{"compound": "CuPt-ordered GaP0.5As0.5", "system": "biaxially strained by +1.5% in the (0001) plane", "method": "GFN1-xTB (tight binding)", "volume per atom [A^3/atom]": 24}
{"compound": "MoAg", "space_group": "Cmmm", "system": "-1% uniaxial strain along [001]", "method": "LAK", "volume per atom [A^3/atom]": 17}
{"compound": "Ga2CS", "space_group": "#156", "method": "rSCAN", "volume per atom [A^3/atom]": 16}
{"compound": "PdAg", "space_group": "#187", "method": "LDA", "volume per atom [A^3/atom]": 15}
{"compound": "α-zirconium", "space_group": "#194", "method": "TPSS", "volume per atom [A^3/atom]": 23, "expt.": "volume = 23.28 Å³/atom (diffraction)"}
{"compound": "ordered W0.5Mo0.5N", "space_group": "#156", "system": "biaxially strained by -2.4% in the (0001) plane", "method": "GGA-PBE", "volume per atom [A^3/atom]": 10}
{"compound": "NiCuAl2", "space_group": "P4/mmm", "method": "GGA-PBEsol", "volume per atom [A^3/atom]": 12}
{"compound": "half-Heusler ScPtSb", "space_group": "#216", "method": "PET-OMat-S (machine-learned potential)", "volume per atom [A^3/atom]": 22}
{"compound": "Li2CdSnGa2", "space_group": "#160", "method": "GGA-PBE", "volume per atom [A^3/atom]": 22}
{"compound": "honeycomb sodium iridate", "method": "GGA-PBEsol", "volume per atom [A^3/atom]": 11}
{"compound": "cubic perovskite LAO", "system": "at 12 gigapascals", "method": "r²SCAN+D3(BJ)", "volume per atom [A^3/atom]": 10, "expt.": "LaAlO3 (Pm-3m) at ambient pressure: volume = 11.11 Å³/atom (diffraction)"}
{"compound": "YBiCr2O6", "space_group": "#146", "system": "biaxially strained by +1.2% in the (0001) plane", "method": "GGA-PBE", "volume per atom [A^3/atom]": 13}
{"compound": "ordered Ba0.5Ca0.5TiO3", "space_group": "#123", "system": "uniaxial strain ∥ [001]: -2%", "method": "GGA-PBE", "volume per atom [A^3/atom]": 12}
{"compound": "ordered In0.5Ga0.25Al0.25Sb", "space_group": "#115", "system": "biaxially strained by +2.4% in the (001) plane", "method": "GGA-PBEsol", "volume per atom [A^3/atom]": 32}
{"compound": "GaAlP2", "space_group": "Cm", "system": "-1.2% uniaxial strain along [010]", "method": "PBEsol+D3", "volume per atom [A^3/atom]": 20}
{"compound": "sinoite (disilicon dinitride oxide)", "system": "uniaxial strain ∥ [100]: +1.2%", "method": "PET-MAD-S 1.6+D3(BJ) (machine-learned potential)", "volume per atom [A^3/atom]": 12, "expt.": "unstrained Si2N2O (Cmc21): volume = 11.70 Å³/atom (diffraction)"}
{"compound": "InGa3Al2P2As4", "space_group": "#1", "system": "uniaxial strain ∥ [100]: -1%", "method": "GFN1-xTB (tight binding)", "volume per atom [A^3/atom]": 23}
{"compound": "Cu3Ag3Sn2", "space_group": "P4mm", "method": "GGA-PBE", "volume per atom [A^3/atom]": 17}
{"compound": "ordered CdSe0.5Te0.5", "space_group": "#156", "method": "Stillinger-Weber (force field)", "volume per atom [A^3/atom]": 31}
{"compound": "CrVAs2", "space_group": "#164", "method": "PET-OMat-S (machine-learned potential)", "volume per atom [A^3/atom]": 16}
{"compound": "ScNbNi2", "space_group": "Pm", "method": "PET-OMat-S (machine-learned potential)", "volume per atom [A^3/atom]": 15}
{"compound": "NbPt3S6Se2", "space_group": "#10", "system": "at 2 gigapascals", "method": "PBE+D3(BJ)", "volume per atom [A^3/atom]": 18}
{"compound": "HfCr3N4", "space_group": "Pm-3m", "method": "GGA-PBE", "remark": "not the ground state", "volume per atom [A^3/atom]": 10}
{"compound": "TaW5", "space_group": "#65", "method": "GGA-PBE", "volume per atom [A^3/atom]": 16}
{"compound": "MoRu2IrO8", "space_group": "Imm2", "system": "at 10 GPa", "method": "SevenNet-l3i5 (machine-learned potential)", "volume per atom [A^3/atom]": 11}
{"compound": "Li2BiAsF12", "space_group": "P-1", "system": "-0.5% uniaxial strain along [001]", "method": "GGA-PBE", "volume per atom [A^3/atom]": 14}
{"compound": "Pb2HfTiO6", "space_group": "P4/mmm", "method": "PET-OMat-S (machine-learned potential)", "volume per atom [A^3/atom]": 13}
{"compound": "Sr2CoAu2O6", "space_group": "#139", "method": "PBE+U", "volume per atom [A^3/atom]": 14}
{"compound": "ordered AlTe0.25Se0.25S0.5", "space_group": "#156", "method": "PET-OMat-S+D3(BJ) (machine-learned potential)", "volume per atom [A^3/atom]": 24}
{"compound": "TiSi2O6", "space_group": "#5", "method": "PET-OMAD-S (machine-learned potential)", "volume per atom [A^3/atom]": 15}
{"compound": "RbW2O6", "space_group": "#225", "method": "PET-OMAD-S (machine-learned potential)", "volume per atom [A^3/atom]": 13}
{"compound": "ordered Al0.75Ga0.25Sb0.5As0.5", "space_group": "#35", "system": "biaxially strained by +1.2% in the (001) plane", "method": "PET-OMAD-S (machine-learned potential)", "volume per atom [A^3/atom]": 26}